Simulation summary

SnPt2O6 (C2/m) by rev-vdW-DF2 → volume per atom 12.4 Å³ per atom
YAu2SnAl (P4/nmm) by SevenNet-l3i5 (machine-learned potential) → volume per atom 21.7 Å³ per atom
β-acetonitrile (C2H3N) by HSE06+D3 → volume per atom 10.1 Å³ per atom; vs observed: volume 10.74 Å³/atom (206 K, diffraction)
ordered IrAl0.5Ga0.5 (Fm-3m) by r²SCAN → volume per atom 13.6 Å³ per atom
C22H24Te4 (P-1) by SevenNet-l3i5+D3(BJ) (machine-learned potential) → volume per atom 11.0 Å³ per atom
FeAg12In3 (P4/mmm) by MACE-MPA-0 (machine-learned potential) → volume per atom 18.4 Å³ per atom
La2HfRh4Ge3 (P-4m2), +2% biaxial strain in the (100) plane by MACE-MPA-0 (machine-learned potential) → volume per atom 19.9 Å³ per atom
SrCo2O3 (Cmmm) by BEEF-vdW → volume per atom 13.6 Å³ per atom
Be4CdSnS6 (P2/m) by HSE (remark: doubtful: it relaxed to a cell whose proportions differ from the given one's by over 8%) → volume per atom 16.3 Å³ per atom
LiO (Fm-3m) by MACE-MPA-0 (machine-learned potential) → volume per atom 8.5 Å³ per atom; vs observed: LiO (P63/mmc): volume 8.37 Å³/atom (diffraction)
LaLi3Al2 (P6/mmm) by r²SCAN → volume per atom 21.3 Å³ per atom
ordered Mg0.5Zn0.5PbTe2 (R3m) by GGA-PBEsol → volume per atom 36.9 Å³ per atom
Sc2Se2Te (Immm), -0.5% biaxial strain in the (001) plane by DFT-LDA → volume per atom 24.9 Å³ per atom
BiSbTe2O7 (C2) by HSE → volume per atom 17.3 Å³ per atom
VNi (R-3m) by r²SCAN → volume per atom 11.8 Å³ per atom
Pt2Cu3Au3 (P2/m), P2/m ordered phase, 53% dissimilar pairs by EAM (force field) → volume per atom 14.5 Å³ per atom
UPdAl (P-62m) by GGA-PBEsol → volume per atom 18.7 Å³ per atom
ordered AgAlS1.5Te0.5 (C2) by MS-PBEl → volume per atom 23.7 Å³ per atom
CuLaPd (P-62m) by PET-OMat-S (machine-learned potential) → volume per atom 21.1 Å³ per atom
Hg2Zn3S4Se (I-4m2) by r²SCAN → volume per atom 22.6 Å³ per atom
LaCrC2 (Amm2), at 8 GPa by PET-OMat-S (machine-learned potential) → volume per atom 13.6 Å³ per atom
VCu3 (Fm-3m) by PET-OMat-S (machine-learned potential) → volume per atom 12.2 Å³ per atom
Co3CuTi2 (P3m1), at 4.5 gigapascals by PET-OMat-S (machine-learned potential) → volume per atom 12.4 Å³ per atom
ordered Hf1.5Ti0.5CS (P-6m2) by r²SCAN → volume per atom 14.2 Å³ per atom
Fe6Si (R-3m), at 2.5 GPa by GGA-PBEsol → volume per atom 10.6 Å³ per atom
ordered CaHf0.5Ti0.5O3 (I4/m), +0.8% strain applied along the [100] axis by r²SCAN → volume per atom 12.1 Å³ per atom
ScTeCl (Pmmn) by PET-OMAD-S+D3(BJ) (machine-learned potential) → volume per atom 26.1 Å³ per atom
NbPb2S5Se (P3m1) by r2SCAN+rVV10 → volume per atom 23.2 Å³ per atom
ordered NiIr2Ga0.5Al0.5 (P4/mmm) by MACE-MPA-0 (machine-learned potential) → volume per atom 13.3 Å³ per atom
PdGeSe4 (P2/m), +1% biaxial strain in the (100) plane by rev-vdW-DF2 → volume per atom 22.4 Å³ per atom
In5H9 (I4mm) by optB88-vdW → volume per atom 17.4 Å³ per atom
Rb3CoH6 (Fm-3m) by r²SCAN → volume per atom 15.3 Å³ per atom